SrAl2ZrO6 (space group R32), at 8 GPa by rigid-ion Morse (force field) => V/N 10 Å^3/atom
trigonal GeSn2 (space group P-3m1) by DFT (PBE) => V/N 32 Å^3/atom
GaAlSb2 (space group Cm) by PET-OMAD-S (machine-learned potential) => V/N 23 Å^3/atom
tetragonal Ba2LaTi3O8 (space group P4/mmm) by PW91 => V/N 14 Å^3/atom
hexagonal LaRu3Si2 (space group P6/mmm), at p = 12 GPa by DFT (PBEsol) => V/N 15 Å^3/atom; vs experimental value: LaRu3Si2 (P63/m) at ambient pressure: volume = 16.55 Å³/atom (diffraction)
monoclinic TaVSe5 (space group Pm) by PET-OMAD-S (machine-learned potential) => V/N 28 Å^3/atom
Al4P3Sb (space group R3m), +1% uniaxial strain along [0001] by PET-MAD-S 1.6+D3(BJ) (machine-learned potential) => V/N 22 Å^3/atom
monoclinic Ti8Si5Ge3 (space group C2/m), ε_biax = -3% in the (100) plane by MACE-MPA-0 (machine-learned potential) => V/N 15 Å^3/atom
orthorhombic ScZr3Si4 (space group Imm2), ε_biax = +3% in the (001) plane by MACE-MPA-0 (machine-learned potential) => V/N 18 Å^3/atom
trigonal TaVN2 (space group P3m1) by DFT (PBE) => V/N 12 Å^3/atom
cubic Sc3AlN4 (space group P-43m), ε_[110] = +0.75%, uniaxial by SevenNet-0+D3(BJ) (machine-learned potential) => V/N 13 Å^3/atom
monoclinic TaVP2 (space group C2), ε_biax = -1% in the (001) plane by PET-OMAD-S (machine-learned potential) => V/N 14 Å^3/atom
rhombohedral Li2NbOsS6 (space group R-3) by DFT (PBEsol) => V/N 17 Å^3/atom
cubic BaSrTiSnO6 (space group F-43m), ε_biax = -3% in the (001) plane by rigid-ion Morse (force field) => V/N 13 Å^3/atom
Zr4Nb2C3N3 (space group P-3m1), P-3m1 order with 17% unlike pairs by PET-OMat-S (machine-learned potential) => V/N 12 Å^3/atom
stannite Cu2ZnGeTe4, ε_biax = -1% in the (100) plane by DFT (PBE) => V/N 28 Å^3/atom